Computed values

CdZrCSe (space group P3m1, no. 156), -2% uniaxial strain parallel to [0001]
functional: PBE+D2
computed band gap: 0.83 eV

beta-NbNO
functional: PBE0@PBE
computed band gap: 3.71 eV
experimental value: NbNO (P21/c): optical gap = 2.1 eV (at an unstated temperature, on a film)

wurtzite GaP (space group P63mc)
functional: GW (G0W0 from PBE)
computed band gap: 1.90 eV
experimental value: GaP (wurtzite, P63mc): band gap = 2.13 eV (nanostructure, 4 K)

tungsten hafnium sulfide (WHfS4) (space group P-6m2, no. 187), biaxially strained by -1.6% in the (0001) plane
functional: HSE06 hybrid DFT
remark: doubtful: the step to a band edge, which was taken from another method's bands, may not hold here
computed band gap: 0.00 eV

Zn2SiGeN4 (space group Pc)
functional: B3LYP
computed band gap: 4.61 eV

ordered NiP0.5As0.5 (space group P-6m2, no. 187), (0001) plane strained biaxially by +3%, remaining dimensions unchanged
functional: BLYP
computed band gap: 0.00 eV

CaWO3 (space group Pm-3m), at 6 GPa
functional: DFT-LDA
computed band gap: 0.00 eV

sodium copper oxide (Na3CuO2) (space group Ibam, no. 72), biaxially strained by -0.8% in the (001) plane
functional: DFT (PBE)
computed band gap: 1.22 eV

wurtzite GaAs (space group P63mc)
functional: GW (G0W0 from PBE)
computed band gap: 0.97 eV
experimental value: GaAs (phase not stated): band gap = 1.43 eV (near room temperature)

NiCu (space group Pmma)
functional: LAK
computed band gap: 0.00 eV

ordered Mg0.25Cd0.25Zn0.5O (space group Amm2, no. 38)
functional: HSE06@PBE
computed band gap: 2.29 eV

lithium hafnium tungsten oxide (Li2HfWO6) (space group C2, no. 5), +1.6% uniaxial strain parallel to [001]
functional: DFT (PBE)
computed band gap: 3.51 eV

Ge2As2Te5 (space group P-3m1, no. 164)
functional: r2SCAN+rVV10
remark: doubtful: the k-points may have missed a band edge, or a crossing of bands
computed band gap: 0.34 eV

copper gallium chloride (CuGaCl4) (space group P2/m, no. 10)
functional: DFT-LDA
computed band gap: 0.62 eV

Pb3GeSn2 (space group Imm2, no. 44), (010) plane strained biaxially by +4.5%, remaining dimensions unchanged
functional: DFT (PBEsol)
computed band gap: 0.00 eV

hexagonal tungsten carbide (space group P-6m2, no. 187), (0001) plane strained biaxially by +3%, remaining dimensions unchanged
functional: DFT-LDA
computed band gap: 0.00 eV
experimental value: unstrained WC (P-6m2): band gap = 0 eV (a metal, no gap)

scandium aluminum gallium nitride (Sc3Al2GaN6) (space group R3, no. 146)
functional: HSE06 hybrid DFT
computed band gap: 3.98 eV

WSSe, ultrathin sheet, biaxial in-plane strain ε = -1%
functional: PBE+SOC
computed band gap: 1.43 eV

ilmenite cadmium metastannate
functional: HSE06@PBE
computed band gap: 2.75 eV
experimental value: band gap = 3.07 eV (ilmenite)

magnesium cobalt germanide (MgCo6Ge6) (space group P6/mmm, no. 191), +1.2% uniaxial strain parallel to [11-20]
functional: DFT (PBEsol)
computed band gap: 0.00 eV

hafnium tantalum niobium nitride (HfTaNbN3) (space group P3m1, no. 156)
functional: r2SCAN meta-GGA
computed band gap: 0.00 eV

In5Al2PAs6 (space group Imm2), -1.5% biaxial strain in the (001) plane
functional: HSEsol
computed band gap: 1.04 eV

ordered Ge0.7Si0.3 (space group Imm2, no. 44)
functional: DFT (PBEsol)
computed band gap: 0.41 eV

Rb2AgSbCl6 (space group Fm-3m, no. 225), biaxially strained by +1.2% in the (111) plane
functional: PBE0@PBE
computed band gap: 2.91 eV